We ran r2SCAN meta-GGA on hexagonal MnNiGa (P6_3/mmc) and found that its magnetic moment is 1.3 μB/atom.
When KCu2S3 (Cmcm) is calculated with r²SCAN+rVV10, the magnetic moment is 0.0 μB/atom.
We ran r2SCAN meta-GGA on NaTa3N5 (Cmcm) and found that its D_calc is 9.98 g/cc, its decomposition energy ΔEd (compound minus competing phases) is 42 meV/atom, its atomization energy per atom is 6.60 eV atom⁻¹ and its N(EF) is 0.26 per eV per atom.
When Ti3FeAs2 (P2_1/m) is calculated with r2SCAN meta-GGA, the incompressibility is 148 GPa.
When RbZn4As3 (P4/mmm) is calculated with r2SCAN meta-GGA, the volume per atom is 22 A^3/atom. As measured, it has a volume of 22.52 Å³/atom (200 K, diffraction).
When Ca8As5Br (I-4) is calculated with the RPA on formation and cohesion (on r²SCAN's orbitals) (remark: from grey As), the random-phase-approximation (RPA) formation energy is -1.41 eV atom⁻¹.
We ran r2SCAN meta-GGA on VTe5 (Cmcm) and found that its D_calc is 5.72 g/cc, its decomposition energy ΔEd (compound minus competing phases) is 61 meV/atom, its atomization energy per atom is 2.88 eV atom⁻¹ and its N(EF) is 0.12 per eV per atom.
When Ti4Ir3 (I4/mmm) is calculated with r2SCAN meta-GGA (remark: the magnetic order is undecided), the magnetic moment is 0.1 μB/atom.
When NaCaIrH6 (F-43m) is calculated with AFQMC on cohesion (against r²SCAN), the change in cohesive energy on going from DFT to auxiliary-field QMC is -0.01 eV atom⁻¹.
When NdCoSi3 (I4mm) is calculated with r²SCAN, quasi-harmonic to first order, the r2SCAN-calculated average linear thermal expansivity at T = 300 K is 10.5 ppm/°C, the mean linear CTE (300–1000 K, r2SCAN) is 11.4 ppm/°C, the r2SCAN-calculated mean Grüneisen constant at 300 K is 1.69 and the constant-volume thermal pressure coefficient at 300 K from the r2SCAN functional is 3.87 MPa/K.
When HfZn (111) (Pm-3m) is calculated with r2SCAN meta-GGA, the vacuum work function is 4.0 eV.
When BaSr2AlO4F (I4/mcm) is calculated with HSE06 hybrid DFT, the calculated bandgap is 6.1 eV.